Calculated properties

When CdLiRbSe2 (#119) is calculated with r²SCAN, the V/N is 27.1 A^3/atom.
We ran GGA-PBEsol on GaIn5P5As (#25) and found that its V/N is 24.9 A^3/atom.
We ran r²SCAN on RbMgCrF6 (P312) and found that its formation enthalpy is -3.37 eV atom⁻¹.
Measurements on Ca3SiO5 (Cm) find a volume of 13.36 Å³/atom (diffraction). We ran GGA-PBEsol on Ca3SiO5 (#140) and found that its V/N is 12.1 A^3/atom.